Simulation summary

FrBaSb (Pnma) was studied in r²SCAN+rVV10, where its volume equals 48.1 Å³/atom. When Se (P21/c) is measured, the volume is 30.13 Å³/atom (diffraction). Within r²SCAN+rVV10, selenium (C222<sub>1</sub>) is found to have a volume of 29.2 Å³/atom. V<sub>2</sub>CoIr<sub>2</sub>CuAl<sub>2</sub> (P-4m2) was studied in r2SCAN, where its volume equals 13.1 Å³/atom. Y2Ru2Al (Immm) was studied in r2SCAN, where its volume equals 20.0 Å³/atom. Within r²SCAN+rVV10, Cu<sub>2</sub>Ga<sub>2</sub>Se<sub>7</sub>Cl<sub>8</sub> (C2/c) is found to have a volume of 27.1 Å³/atom. La<sub>3</sub>Cu<sub>2</sub>Au (P-3m1) was studied in r2SCAN, where its volume equals 25.3 Å³/atom. Within r²SCAN+rVV10, FeVTe<sub>4</sub> (C2/m) is found to have a volume of 25.9 Å³/atom. Within r²SCAN+rVV10, NaCuInBr<sub>6</sub> (C2) is found to have a volume of 27.8 Å³/atom. FeRhO<sub>4</sub> (P2<sub>1</sub>/c) was studied in r²SCAN+U, where its volume equals 10.3 Å³/atom. Within r2SCAN, LaCoAl (P2<sub>1</sub>/c) is found to have a volume of 21.1 Å³/atom. Na<sub>2</sub>LiNpS<sub>4</sub> (P2/m) was studied in r2SCAN, where its volume equals 21.3 Å³/atom. CaAlGeF (P4/nmm) was studied in r2SCAN, where its volume equals 17.9 Å³/atom. Within r²SCAN+rVV10, NaTlO (Pmmn) is found to have a volume of 19.4 Å³/atom. Within r²SCAN+U, V<sub>3</sub>(PO<sub>4</sub>)<sub>4</sub> (P2<sub>1</sub>/c) is found to have a volume of 12.5 Å³/atom. Within r2SCAN, Sr2Au7Ga2 (C2/m) is found to have a volume of 21.9 Å³/atom. Within r2SCAN, Sc<sub>6</sub>Ge<sub>2</sub>PSe<sub>3</sub> (C2/m) is found to have a volume of 20.4 Å³/atom.